Computed values

1. demicheleite-(Cl) (BiSCl): MS2 formation energy -0.70 eV per atom [observed: formation enthalpy = -208 kJ/mol (give or take 0.023, at 298 K, from decomposition pressures)]
2. orthorhombic Mg2GeSe4 (space group Pnma): HSE06 lattice constant a 13.520 Å, lattice constant b 7.865 Å, lattice constant c 6.329 Å
3. monoclinic Rb3Nb2AsSe11 (space group Cc): vdW-DF2 lattice constant a 15.791 Å, lattice constant b 13.773 Å, lattice constant c 10.412 Å, cell angle β 100.16 degrees
4. tetragonal zircon BiVO4 (space group I41/amd): optB86b-vdW elastic constant C33 270 GPa, elastic constant C44 35.2 GPa, elastic constant C66 8.6 GPa
5. CaTiSiO5 (space group C2/c): r²SCAN, Reuss's bound at 300 K bulk modulus 127 GPa [observed: bulk modulus = 131.4 GPa (titanite A2/a, isothermal, high-pressure A2/a phase, fit to data above 3.6 GPa, K' fixed at 4, high-pressure X-ray diffraction)]
6. rock-salt RbI (space group Fm-3m), based on the r²SCAN-rVV10 crystal structure: AFQMC (remark: in a supercell of 8 atoms, carried to the infinite crystal by the RPA) volume 48.3 Å³ per atom [observed: volume = 49.21 Å³/atom (diffraction)]
7. Zn4Si2O7(OH)2·H2O (space group Imm2): r²SCANh calculated least direct gap 5.06 eV
8. B31 NiSi: BLYP formation energy -0.31 eV per atom [observed: formation enthalpy = -20.6 kcal/mol (298 K)]
9. cubic YAl2 (space group Fd-3m): r²SCAN+rVV10 bulk modulus 87 GPa [observed: bulk modulus = 80 GPa]
10. C15 TaCo2: LDA volume 11.9 Å³ per atom [observed: volume = 12.59 Å³/atom (diffraction)]
11. alpha-PdSn2: BEEF-vdW, with its ensemble's spread formation energy -0.34 eV per atom [observed: formation enthalpy = -150 kJ/mol (at 300 K, by direct drop calorimetry)]
12. orthorhombic Na2ZnSn2S6 (space group Fdd2): vdW-DF3-opt2 formation energy -0.74 eV per atom